- CsPbMn₂Cl₈ in P3̄: r2SCAN+U+rVV10 electron effective mass mn* (density of states) 0.94 m₀, Nc at room temperature 2.3e+19 cm^-3, energy difference from the first conduction band to the next with the same spin 4.67 eV, opposite-spin CB edge relative to the overall CB minimum 4.00 eV, effective mass (holes) 6.3 m₀, density-of-states mass md* for holes 5.9 m₀
- Sr₂GaSnP in P2₁/m: r2SCAN+rVV10 interband absorption edge 0.69 eV, solar absorptance of an opaque sample 61 %, visible light transmission (VLT) through a 10 nm film 39 %, hyperbolic spectral bandwidth Δ(ħω) 0.00 eV, average interband ε₂ between 800 and 2500 nm 8.7
- Mg₃Ni in P4₂/mnm: DFT (r2SCAN) mean atoms-in-molecules (AIM) basin volume for Mg 9.7 Å3, mean atoms-in-molecules (AIM) basin volume for Ni 49.2 Å3
- Ti₂CrFeIr₂Al₂ in P4̄m2: DFT (r2SCAN) electronic density of states at the Fermi level N(EF) 0.22 per eV per atom
- CsHICl in Pm: r2SCAN+rVV10 Cl 3p orbital occupancy per atom 5.4, occupied Cl 3p band center relative to the valence band maximum -3.12 eV
- BaV₆S₈ in R3̄: DFT (r2SCAN) net magnetization 0.00 Bohr magnetons per atom
- LaAm₃N₄ in Cmmm: DFT (r2SCAN) enthalpy of formation -1.33 eV atom⁻¹
- La₉AlGe₃S₂₁ in R3: DFT (r2SCAN) me* 1.10 m₀
- Ni₂Pd₄As₃ in Amm2: DFT (r2SCAN) enthalpy of formation -0.32 eV atom⁻¹
- Ga₂₃O₂₇N₅ in P1: DFT (r2SCAN) enthalpy of formation -1.76 eV atom⁻¹
- 6H-perovskite Ba₃DyRu₂O₉: DFT (r2SCAN) V/N 14.6 Å^3/atom [experiment: volume = 14.48 Å³/atom (diffraction)]
- KLiCdO₂ in C2/m: DFT (r2SCAN) electron effective mass mn* (density of states) 0.42 m₀, Nc at room temperature 6.8e+18 cm^-3, energy of the next conduction band above the lowest one 1.99 eV, effective mass (holes) 2.4 m₀, density-of-states mass md* for holes 3.5 m₀, effective density of states for holes at room temperature 1.7e+20 cm^-3
- Ni₁₂Sn₃Te in P4/mmm: DFT (r2SCAN) absorption cross section per particle volume (C_abs/V) for a small sphere immersed in water, 400 to 700 nm 21 μm²/μm³, absorption cross section per particle volume (C_abs/V) for a small sphere immersed in water, 700 to 1350 nm 3.0 μm²/μm³
- Tl₂USnSe₄ in P2/m: r2SCAN+rVV10 enthalpy of formation -0.89 eV atom⁻¹
- RbTb₂CuS₄ in Cmcm: DFT (r2SCAN) valence-band separation Ev1 − Ev2 0.03 eV
- Mg2PdAl3 in R-3m: DFT (r2SCAN) resistivity–mean free path product along the worst axis 17.2 ×10⁻¹⁶ Ω m²